| formula | space group | theory | enthalpy of formation [eV atom⁻¹] | expt. |
|---|---|---|---|---|
| CeAlSi2 | P-3m1, no. 164 | DFT-r2SCAN | -0.53 | - |
| K2Ag2SnSe4 | P2/c, no. 13 | r²SCAN+rVV10 | -0.75 | - |
| In8SbAs7 | F-43m | r²SCAN+rVV10 | -0.33 | - |
| Y3ScO6 | R-3, no. 148 | DFT-r2SCAN | -3.87 | - |
| Li2MnGeO4 | Pmn2_1, no. 31 | r²SCAN+U | -2.18 | - |
| orthorhombic barium disilicide | Pnma, no. 62 | DFT-r2SCAN | -0.45 | formation enthalpy = -140 kJ/mol (powder, Knudsen effusion vapour pressures) |
| Y2PtSn | P2_1/m, no. 11 | r²SCAN+rVV10 | -1.12 | - |
| eitelite Na2Mg(CO3)2 | - | DFT-r2SCAN | -2.04 | - |